## LiSi3P3 (space group Pbam)
DD-r2SCANH results
calculated Eg: 1.44 eV

## Cd3Te2Se (space group Cc, No. 9)
HSE06 results
calculated Eg: 1.47 eV

## PdSbO4 (space group P2_1/c, No. 14), non-spin-polarized
r²SCAN results
calculated Eg: 0.00 eV

## Zr3N4 (space group Pnma)
G0W0 with spin-orbit coupling results
calculated Eg: 1.94 eV
experimental value: band gap = 1.8 eV (optical absorption)

## potassium tantalate (space group Pm-3m, No. 221)
DD-r2SCANH with spin-orbit coupling results
calculated Eg: 4.11 eV
experimental value: band gap = 3.5 eV (n-type)

## Ga2TeSe2 (space group Cc)
HSE06 results
calculated Eg: 1.33 eV

## LiYW2O8 (space group P2/c)
DD-r2SCANH with spin-orbit coupling results
calculated Eg: 6.13 eV

## Ba3In2P4 (space group C2/c)
HSE06 with spin-orbit coupling results
calculated Eg: 1.81 eV

## CsTl3Bi2 (space group P-62m, No. 189)
r2SCAN+rVV10 results
calculated Eg: 0.00 eV

## CsAg2InS3 (space group P21/c)
r2SCAN+rVV10 results
calculated Eg: 1.43 eV

## LiAgI2 (space group P3m1, No. 156)
HSE06 results
calculated Eg: 3.34 eV

## Ho2CoC (space group P6_3/mmc, No. 194)
r²SCAN results
remark: 4f levels left out
calculated Eg: 0.00 eV

## MgHgO2 (space group R-3m)
HSE06 results
calculated Eg: 3.16 eV

## CoSc7Br12 (space group R-3, No. 148), start: HSE06
GW (G0W0@HSE06) results
calculated Eg: 1.03 eV

## ordered ZnTe0.5Se0.5 (space group R3m, No. 160)
G0W0 with spin-orbit coupling results
calculated Eg: 1.65 eV
experimental value: ZnTe0.5Se0.5 (alloy, F-43m): band gap = 2.12 eV

## dicalcium aluminate (space group Ima2, No. 46)
HSE06 results
calculated Eg: 5.32 eV

## iron(II) perrhenate (space group C2/m, No. 12)
r2SCANh results
calculated Eg: 1.20 eV

## In2TeS2 (space group I4_1md, No. 109)
HSE06 results
calculated Eg: 2.51 eV

## Ga4SnO8 (space group C2/m, No. 12)
HSE06 results
calculated Eg: 4.00 eV

## Ca2TmGaSe5 (space group Cmc2_1, No. 36)
HSE06 results
remark: 4f levels left out
calculated Eg: 2.32 eV

## chalcopyrite BeSnAs2
HSE06 results
calculated Eg: 1.34 eV

## lithium metasilicate (space group Cmc2_1, No. 36)
GW (G0W0@r2SCAN) results
calculated Eg: 8.97 eV

## La4Mg3In (space group Fmm2, No. 42), non-spin-polarized
r²SCAN results
calculated Eg: 0.00 eV

## ZrGe2O6 (space group Pbcn)
HSE06 results
calculated Eg: 4.91 eV